Computed values

Q: What does optPBE-vdW give for Ga2HfN2V3 (space group P3m1) (remark: doubtful: it includes the strain energy of another functional's geometry)?
A: The enthalpy of formation is -0.8 eV/atom.

Task: estimate the r2SCAN result for IrIn2 (space group C2/m) (+4.5% biaxial strain in the (001) plane).
Answer: DOS within ~0.2 eV of E_F 0.456 states/eV per atom, strain energy per atom 22.16 meV per atom and mean in-plane stress (negative in compression) 3.500 GPa

Task: estimate the PBEsol result for chalcopyrite BeP2Si.
Answer: polycrystalline shear modulus in the Voigt-Reuss-Hill approximation 70.45 GPa, isotropic Young's modulus in the Voigt–Reuss–Hill (VRH) scheme 170.5 GPa, elastic stiffness c11 166.9 GPa, elastic stiffness c12 61.73 GPa, elastic stiffness c13 63.50 GPa and elastic stiffness c33 170.9 GPa

Task: estimate the vdW-DF-cx result for Ag4Br5Li (space group I4/m).
Answer: conduction-band effective mass 0.22 m_0

Q: What does PBEsol give for Al2CNOSc (space group R-3m)?
A: The polycrystalline shear modulus in the Voigt-Reuss-Hill approximation is 125.6 GPa, the isotropic Young's modulus in the Voigt–Reuss–Hill (VRH) scheme is 307.7 GPa, the elastic stiffness c11 is 376.6 GPa, the elastic stiffness c12 is 105.9 GPa and the elastic stiffness c13 is 107.6 GPa.

Q: What does PET-OMat-S (machine-learned potential) give for Al3Co4GaGe4 (space group I4mm)?
A: The bulk elastic modulus is 118 GPa.

Q: What does PBEsol give for CaNi4O6S2 (space group P-3m1)?
A: The polycrystalline shear modulus in the Voigt-Reuss-Hill approximation is 32.26 GPa, the isotropic Young's modulus in the Voigt–Reuss–Hill (VRH) scheme is 83.84 GPa, the ω_max(Γ) of the simulation cell is 559.5 1/cm, the maximum site-projected spin moment is 0.401 μ_B, the VRH Poisson's ratio is 0.299 and the aggregate compressional wave velocity V_P is 4.963 km/s.

Q: What does HSE06 give for MgNiO2 (space group Pmmm) (-4.5% uniaxial strain along [001])?
A: The theoretical band gap is 4.6 eV.

Task: estimate the LDA result for AuInNi2 (space group P4/mmm) (remark: doubtful).
Answer: avg. Fermi velocity v_F 4.193 10⁵ m/s

Task: estimate the PBEsol result for AlCNbZr (space group P-3m1) (remark: without LO-TO splitting).
Answer: maximum zone-center phonon frequency (no LO-TO splitting) 627 1/cm

Task: estimate the LDA+U result for As2CuMn2O8 (space group P-1) (on the lattice of CuZn2As2O8) (remark: doubtful).
Answer: maximum site-projected spin moment 4.474 μ_B

As measured, unstrained Ba2LaO6Ru (P-1) has an ordered moment of 1.96 μB (powder, for Ru, neutron diffraction).
Q: What does PBEsol give for Ba2LaO6Ru (space group R-3) (+1.5% biaxial strain in the (0001) plane) (remark: not the ground state)?
A: The maximum site-projected spin moment is 1.670 μ_B, the strain energy per atom is 4.088 meV per atom and the mean in-plane stress (negative in compression) is 2.865 GPa.

Q: What does PET-MAD-S 1.6+D3(BJ) (machine-learned potential) give for Cs2F4RbTl (space group P2/m)?
A: The wavenumber of the lowest-lying optical phonon at the Brillouin zone centre (negative if imaginary) is -38.61 1/cm.

Experiment gives BiNbO4 (phase not stated) a density of 7.297 g/cm³ (from XRD lattice parameters).
Task: estimate the r2SCAN result for BiNbO4 (space group Cmc21).
Answer: a 3.915 Å, b-axis length 15.10 Å, c lattice constant 5.645 Å, crystal density 7.281 g/cm^3 and average distance from each atom to its closest neighbor 2.014 Å

Task: estimate the r2SCAN+D4 result for BiGaO3 (space group Cm).
Answer: V/N 13 Å^3/atom

Q: What does PBEsol give for In3Al2P4Sb (space group Imm2) (-0.8% uniaxial strain along [100]) (remark: without LO-TO splitting)?
A: The maximum zone-center phonon frequency (no LO-TO splitting) is 404 1/cm.

Task: estimate the PET-MAD-S 1.6 (machine-learned potential) result for Ag4CaP2 (space group Cmmm) (+0.8% biaxial strain in the (001) plane) (remark: without LO-TO splitting).
Answer: maximum zone-center phonon frequency (no LO-TO splitting) 348 1/cm

Q: What does GFN1-xTB (tight binding) give for CGe3Si2 (space group Imm2)?
A: The wavenumber of the lowest-lying optical phonon at the Brillouin zone centre (negative if imaginary) is 72.81 1/cm.

Q: What does PBEsol+SOC give for Al3V2Zn3 (space group C222)?
A: The total magnetic moment per atom is 0.0 μB/atom.

Q: What does HSE06 give for BaLaSn2O6 (space group Fm-3m)?
A: The aggregate compressional wave velocity V_P is 5.675 km/s, the transverse sound velocity v_t of the polycrystalline aggregate is 3.195 km/s and the Debye temperature Θ_D from the average sound velocity is 434.3 K.

Task: estimate the HISS result for CoInMn2 (space group F-43m) (-1.5% biaxial strain in the (111) plane) (remark: not the ground state; doubtful).
Answer: strain energy per atom 5.150 meV per atom and mean in-plane stress (negative in compression) -2.984 GPa

Task: estimate the GFN1-xTB (tight binding) result for CGe3 (space group P3m1).
Answer: wavenumber of the lowest-lying optical phonon at the Brillouin zone centre (negative if imaginary) 60.03 1/cm

Task: estimate the DD-RSH-CAM result for BaP2S8Ti (space group P-3) (+4.5% biaxial strain in the (0001) plane, other dimensions held).
Answer: theoretical band gap 1.8 eV

Q: What does r2SCAN give for Al2SeTe3Zn (space group P1)?
A: The a is 5.936 Å, the b-axis length is 5.945 Å, the c lattice constant is 7.143 Å, the crystal density is 4.697 g/cm^3, the average distance from each atom to its closest neighbor is 2.523 Å and the shortest Te–neighbor distance in the first coordination shell is 2.625 Å.